DFT results

Within HSE06, monoclinic Cd3Ga3Sb3SeS2 [Cm] is found to have a calculated E_gap of 0.87 eV. Within DD-PBE0, ferroelectric NaNO2 is found to have a calculated E_gap of 7.15 eV. In the lab, it shows an optical gap of 3.14 eV (293.15 K, optical absorption edge). Within SCAN0, orthorhombic HgZnSe2 [Pmc21] is found to have a calculated E_gap of 1.77 eV. tetragonal V3S2 [I4/mmm] was studied in SCAN+rVV10, where its calculated E_gap equals 0.00 eV. Within HSE06, BN [F-43m] (-1.2% uniaxial strain along [001]) is found to have a calculated E_gap of 5.54 eV. In experiments on unstrained BN (zinc blende, F-43m), the band gap is 6.36 eV (8 K, luminescence excitation spectroscopy). Within r2SCAN, rhombohedral CoNi2Al [R-3m] (keeping the CoNi2Cu lattice) is found to have a calculated E_gap of 0.00 eV. Within HSE12, tetragonal Lu8Si5C [I-4] is found to have a calculated E_gap of 0.00 eV. orthorhombic InAl4As3Bi2 [Imm2] (keeping the InAl4As3Sb2 lattice) was studied in LAK, where its calculated E_gap equals 0.94 eV. Within rev-vdW-DF2, cubic ZrNiCuAl [F-43m] ((001)-plane biaxial strain: +1.5%) is found to have a calculated E_gap of 0.00 eV. tetragonal Li2InGaTe4 [I-4] was studied in DD-PBE0, where its calculated E_gap equals 2.45 eV. Within HSE06, CrVO4-type InPO4 is found to have a calculated E_gap of 4.72 eV. Measurements on it find a band gap of 3.8 eV. orthorhombic MgHg4STe4 [Imm2] was studied in HSE06, where its calculated E_gap equals 0.30 eV. Within DD-RSH-CAM, monoclinic Lu2ZrO5 [C2/c] is found to have a calculated E_gap of 7.49 eV. Within MN15-L, ScAgSn [P63mc] is found to have a calculated E_gap of 0.00 eV. Within HSE06, SrCa5P3At3 [Cm] is found to have a calculated E_gap of 2.48 eV. Within HSE06, Cs3RbN6I2 [P4] is found to have a calculated E_gap of 5.19 eV. Within AM05, orthorhombic Hg3CdSe2Te2 [Pmm2] is found to have a calculated E_gap of 0.00 eV. Within HSE06, NaInO2 [R3m] is found to have a calculated E_gap of 3.44 eV. In experiments on NaInO2 (layered structure), the band gap is 3.9 eV. Within HSE06, tetragonal Na2CdSbH [P4/mmm] is found to have a calculated E_gap of 0.00 eV. rhombohedral GeH [R-3m] was studied in LDA (remark: doubtful: it relaxed to a cell whose proportions differ from the given one's by over 8%), where its calculated E_gap equals 0.65 eV. Within HSE06, orthorhombic ScGaAl2N4 [Cmmm] (-0.75% [100] uniaxial strain) is found to have a calculated E_gap of 3.49 eV. Within HSEsol, monoclinic Pb3ZnSeTe3 [Cm] (keeping the Cd3ZnSeTe3 lattice) is found to have a calculated E_gap of 0.72 eV. Within DD-RSH-CAM+SOC, rhombohedral SrZnO2 [R-3m] (+2% biaxial (10-10) strain at constant perpendicular cell length) is found to have a calculated E_gap of 5.48 eV. In experiments on SrZnO2 (Pnma), the band gap is 3.95 eV (nanostructure, optical absorption edge). rhombohedral In4Ga3P3As4 [R3m] (-3% [0001] uniaxial strain) was studied in HSE06, where its calculated E_gap equals 0.82 eV. cubic OsSi2 [Fm-3m] was studied in HSE06, where its calculated E_gap equals 0.00 eV. Experimentally, OsSi2 (β-FeSi2 type, orthorhombic, Cmce) has a band gap of 1.4 eV (300 K, indirect). In5NAs4 [Imm2] was studied in TM, where its calculated E_gap equals 0.00 eV. rocksalt CdS was studied in GLLB-SC, where its calculated E_gap equals 0.93 eV. When CdS (wurtzite, P63mc) is measured, the band gap is 2.45 eV. Within PBE0, orthorhombic BiPO4 [Cmcm] (at 2 GPa) is found to have a calculated E_gap of 5.94 eV. Experiment gives BiPO4 (P21/c) an optical gap of 3.8 eV (from a Tauc plot for an indirect gap, at an unstated temperature, by diffuse reflectance, on a powder). orthorhombic Cd5Se3Te2 [Imm2] (+1.6% biaxial (010) strain at constant perpendicular cell length) was studied in HSE06, where its calculated E_gap equals 1.25 eV. In the lab, CdSe0.6Te0.4 (hexagonal, P63mc) shows a band gap of 1.55 eV (film, optical absorption). Ba3As2 [P-3m1] was studied in WC, where its calculated E_gap equals 0.80 eV. Within PBEsol, cubic MgRuIrGa [F-43m] (keeping the MgRuIrSn lattice) is found to have a calculated E_gap of 0.00 eV. Within r2SCAN, trigonal In2AlN3 [P3m1] ((0001)-plane biaxial strain: -2%) is found to have a calculated E_gap of 0.64 eV.